r2SCAN+rVV10 run on AlBaGeH (space group P-3m1, No. 164) finished: volume per atom = 21.5 Å³/atom [experimental value: AlBaGeH (P3m1): volume 21.32 Å³/atom (300 K, diffraction)]
r2SCAN meta-GGA run on Zr3Cd2 (space group I4/mmm) finished: volume per atom = 22.0 Å³/atom